First-principles data

We ran DFT (LDA) on an As-on-Sn substitution (next to 4 Au and 2 Cu) in Au2CuSn3 in Cmc21 (with 8.33% arsenic) and found that its D(E) averaged from about 0.4 eV below to about 0.4 eV above E_F is 0.370 states/eV per atom.
When CaF2-type CoSi2(1 1 1) (slab thickness = 15.3 Å) is calculated with PW91, the D(E) averaged from about 0.2 eV below to about 0.2 eV above E_F is 0.456 states/eV per atom.
When a N-on-O substitution (next to 2 Zr) in Pb2ZrTiO6 in Pmm2 (with 16.7% nitrogen) is calculated with DFT-PBE, the net spin magnetic moment per cell is 0.966 Bohr magnetons.
We ran MACE-MPA-0 (machine-learned potential) on Sn3STe2 in P-3m1 and found that its arithmetic mean of the Voigt and Reuss shear moduli is 20.20 GPa, its Hill Young's modulus E_H is 52.30 GPa, its elastic constant C11 is 69.09 GPa, its elastic constant C12 is 28.33 GPa, its elastic constant C13 is 33.50 GPa and its elastic constant C33 is 54.18 GPa.
We ran DFT-PBEsol on Cs3RbO2 in R-3m and found that its density is 4.298 g/cm³, its ⟨d_NN⟩ is 2.780 Å, its lattice parameter a is 8.251 Å, its length of lattice vector c is 20.30 Å, its average distance between Cs and its 3 nearest neighbours is 2.816 Å and its average distance between Rb and its 3 nearest neighbours is 2.731 Å.
When the (111) surface of L12 Fe3Ga in Pm-3m (8.3 Å film) is calculated with DFT-PBEsol, the ⟨d_NN⟩ is 2.495 Å, the extent of the slab's atomic coordinates along the surface normal is 6.709 Å and the smallest interatomic separation is 2.474 Å.
We ran DFT-PBEsol on the (010) surface of MgAgN in Pnma (7.1 Å film) and found that its ⟨d_NN⟩ is 2.174 Å, its extent of the slab's atomic coordinates along the surface normal is 5.432 Å and its smallest interatomic separation is 2.120 Å.
When a freestanding sheet of TlI in Cmcm (2 ML) is calculated with HSE06@PBE, the E_vac − E_CBM is 2.6 eV. Experiment gives TlI (Cmcm) an electron affinity of 3 eV (p-type).
We ran PBEsol+D3 on Se substituting for As (next to 1 Al and 3 Ga) in CuPt-ordered GaAlAs2 in R3m (1 in 14) (remark: doubtful: it includes the strain energy of another functional's geometry) and found that its substitution energy is 0.4 eV.
When t-HfO2(1 0 0) (slab thickness = 5.4 Å) is calculated with HSE03, the E_vac − E_CBM is 1.7 eV. In experiments on HfO2 (phase not stated), the electron affinity is 2.7 eV.
When a sheet of MoSn2S6 in C2/m (1 layer) is calculated with rev-vdW-DF2, the D(E) averaged from about 0.2 eV below to about 0.2 eV above E_F is 0.463 states/eV per atom, the spin polarization near E_F is 52.69 % and the maximum site-projected spin moment is 0.632 Bohr magnetons.
We ran DFT-HSE06 on a Si-on-P substitution (site 2 of 4) in B2Al3P4As in R3m (substitution level 1/16) (remark: doubtful) and found that its net spin magnetic moment per cell is 0.000 Bohr magnetons and its maximum site-projected spin moment is 0.000 Bohr magnetons.
When CuPt-ordered Ga2AsSb(11-20) (slab thickness = 4.2 Å) is calculated with DFT-PBE, the E_vac − E_CBM is 3.7 eV.
When Cs2ClI in R-3m is calculated with MACE-MPA-0 (machine-learned potential), the E_form is -1.9 eV atom⁻¹.
We ran DFT-PBEsol on γ-MoC and found that its lattice parameter a is 2.889 Å, its length of lattice vector c is 2.805 Å, its density is 8.841 g/cm³, its ⟨d_NN⟩ is 2.179 Å and its smallest interatomic separation is 2.179 Å. In experiments on it, a = 2.9, c = 2.81 Å (simple hexagonal) and the density is 8.7 g/cm³ (γ, hexagonal).
We ran AM05 on MoNiSi in F-43m and found that its D(E) averaged from about 0.2 eV below to about 0.2 eV above E_F is 1.238 states/eV per atom, its Fermi velocity averaged over the Fermi surface is 1.957 10⁵ m/s, its spin polarization near E_F is 16.16 % and its maximum site-projected spin moment is 0.820 Bohr magnetons.
When W4GaS8(0 0 1) in F-43m (slab thickness = 9.8 Å) is calculated with DFT-PBE, the electron work function is 4.6 eV.
We ran PBE+D3(BJ) on a Bi-on-S substitution (next to 1 Ta and 2 W) in TaNbW2S8 in Pmm2 (with 12.5% bismuth) and found that its D(E) averaged from about 0.4 eV below to about 0.4 eV above E_F is 0.391 states/eV per atom.
We ran DFT-PBE on a sheet of ScSb3Te6 and found that its E_vac − E_CBM is 4.4 eV.
When GaAlN2(11-20) in P3m1 (slab thickness = 6.3 Å) is calculated with HSE06@PBE, the calculated band gap is 3.6 eV.
When CaZrBi2 in R-3m is calculated with PET-OMAD-S (machine-learned potential) (remark: without LO-TO splitting), the highest-frequency Γ mode without LO–TO splitting is 179 1/cm.
We ran DFT (LDA) on the (0001) surface of RuCo2 in P-3m1 (18.7 Å film) and found that its D(E) averaged from about 0.2 eV below to about 0.2 eV above E_F is 1.610 states/eV per atom, its spin polarization near E_F is -21.88 % and its maximum site-projected spin moment is 1.431 Bohr magnetons.
We ran DFT-HSE06 on the (11-20) surface of CuPt-ordered In2AsSb in R3m (4.5 Å film) and found that its calculated direct gap E_g,dir is 2.149 eV. As measured, InAs0.50Sb0.50 (alloy, zinc blende, F-43m) has a band gap of 0.11 eV (film, 5 K, magneto-infrared transmission).
We ran BLYP on V3IrO8 in P2/m and found that its D(E) averaged from about 0.4 eV below to about 0.4 eV above E_F is 0.522 states/eV per atom, its spin polarization near E_F is 61.64 % and its maximum site-projected spin moment is 0.859 Bohr magnetons.
When CaSn3Se4 in Pm-3m is calculated with DFT-r2SCAN, the volume per atom is 27 Å³/atom.
When PrSbTe in P4/nmm is calculated with MACE-MPA-0 (machine-learned potential), the volume per atom is 31 Å³/atom.
When a C-on-Ge substitution (site 1 of 6) in SnSiGe2 in P3m1 (substitution level 1/18) is calculated with DFT-PBE, the lattice parameter a is 4.125 Å, the length of lattice vector c is 20.35 Å, the mean dopant–neighbour distance over the 4 closest atoms is 2.132 Å and the change in average atomic volume is -3.303 %.
We ran PET-OMat-S (machine-learned potential) on Zn2SnGeN4 in Pc and found that its volume per atom is 13 Å³/atom.
We ran PBE+D3(BJ) on a sheet of WMoO4 in Cm (1 layer) and found that its ionisation energy is 6.5 eV.
We ran HSE06@PBE on SnCd2F6(1 0 0) in I4/mmm (slab thickness = 7.9 Å) and found that its E_vac − E_CBM is 4.0 eV.
When Cl substituting for O (5-fold site) in Ba2LaNbO6 in C2/m (16.7% Cl) is calculated with DFT-PBE (remark: doubtful: the moment doesn't fit the electron count, so bands are partly filled on this k-mesh), the net spin magnetic moment per cell is 0.843 Bohr magnetons and the maximum site-projected spin moment is 0.476 Bohr magnetons.
When a neutral vacant Ir site in TiIrSi2 in Pmc21 (32-atom simulation cell) is calculated with DFT-r2SCAN, the average outward movement of the atoms coordinating the defect site is -0.151 Å and the greatest distance moved by any host atom is 1.031 Å.